Simulation summary

formula, space group, case, experiment, functional, remark, result
Cd2PCl, -, "sheet, two layers, parallel, Cd over a hollow", -, DFT-HSE06, doubtful, electron affinity 4.55 eV
orthorhombic ordered PtGe₀.₅Si₀.₅, Pmc2₁, -, -, DFT (LDA), -, density of states within about 0.4 eV of the Fermi level 0.268 states/eV per atom
MoTe₂, -, 2D slab, -, PET-OMAD-S (machine-learned potential), doubtful: it includes the strain energy of another functional's geometry, formation energy -0.22 eV per atom
InGaS2, -, "sheet, two layers, turned 180°, S over In", -, PBE+D3(BJ), -, binding energy of the two layers 0.285 J/m²
ZrTe₂, -, "2D slab, parallel-stacked bilayer, Te on top of Zr", -, DFT (LDA), -, work function 5.15 eV
AlBNAs, P3m1, -, -, MACE-MPA-0 (machine-learned potential), -, volume 12.7 Å³ per atom
tetragonal Y₂TaNbO₈, P4̄m2, "(1,1) superlattice", -, DFT-r2SCAN, -, calculated band gap 2.36 eV
trigonal BaSrMn₂O₆, P3̄m1, "(2,2) superlattice", -, DFT-r2SCAN, not the ground state, density 5.441 g/cm³; mean distance to the nearest neighbour 2.074 Å; lattice constant a 5.588 Å; lattice constant c 9.722 Å; mean distance from Ba to its 12 nearest neighbours 2.908 Å; mean distance from Sr to its 12 nearest neighbours 2.895 Å
L10 NiFe, P4/mmm, -, "Fe0.5Ni0.5 (alloy, Fm-3m): saturation moment per atom 1.69 μB (experimental value quoted from Swartzendruber et al.)", DFT-PBE, -, net magnetic moment 1.62 μB per atom
cubic CaIn₂, Fd3̄m, -, -, DFT-PBEsol, -, volume 26.2 Å³ per atom
tetragonal Cd₄S₂TeSe, P4̄m2, "(1,1) superlattice", -, DFT-PBEsol, -, volume 27.9 Å³ per atom
monoclinic Pt₂NiPdGe₄, Pm, "(1,1) superlattice", -, optB88-vdW, -, density of states within about 0.4 eV of the Fermi level 0.333 states/eV per atom
HfMoV2O8, C222, 1 + 1 superlattice, -, DFT-PBEsol, -, volume 12.0 Å³ per atom
BaPbTi2O6, Pmm2, 1 + 1 superlattice, -, DFT-PBEsol, -, hole mass (harmonic mean over directions) 0.596 m_e
CdF₂, -, 2D slab, -, PBE+D3(BJ), -, electron affinity 5.01 eV
monoclinic ZrSnSe₂S₂, Pm, "(3,3) superlattice", -, PBE+D3(BJ), -, formation energy -0.92 eV per atom
Ga4PAsBiSb, Cm, 1 + 1 superlattice, -, DFT-PBEsol, -, volume 25.6 Å³ per atom
rhombohedral Hf₃Zr₃C₂N₂, R3, "(1,1) superlattice", -, DFT-PBEsol, -, density 10.02 g/cm³; mean distance to the nearest neighbour 2.252 Å; lattice constant a 5.611 Å; mean distance from Zr to its 4 nearest neighbours 2.290 Å; mean distance from Hf to its 4 nearest neighbours 2.259 Å
In2AlGaO6, R3, 1 + 1 superlattice, -, r2SCAN+D3(BJ), doubtful, hole mass (harmonic mean over directions) 1.686 m_e
ZnGeAsP, P-4, 2 + 2 superlattice, -, DFT-PBE, -, mean electron effective mass 0.04 electron masses
orthorhombic NaSbSe₂, Pmmn, -, -, DFT-PBE, doubtful: the gap is so narrow that the bands may be inverted, mean electron effective mass 0.06 electron masses
orthorhombic W₂Re, Fmmm, -, -, MACE-MPA-0 (machine-learned potential), -, formation energy 0.09 eV per atom
orthorhombic Cd₂Hg₂S₃Se, Amm2, "(1,1) superlattice", -, DFT-PBE, -, mean distance from Hg to its 4 nearest neighbours 2.627 Å
WSe₂, -, 2D slab, -, r2SCAN+rVV10, doubtful: it includes the strain energy of another functional's geometry, formation energy -0.53 eV per atom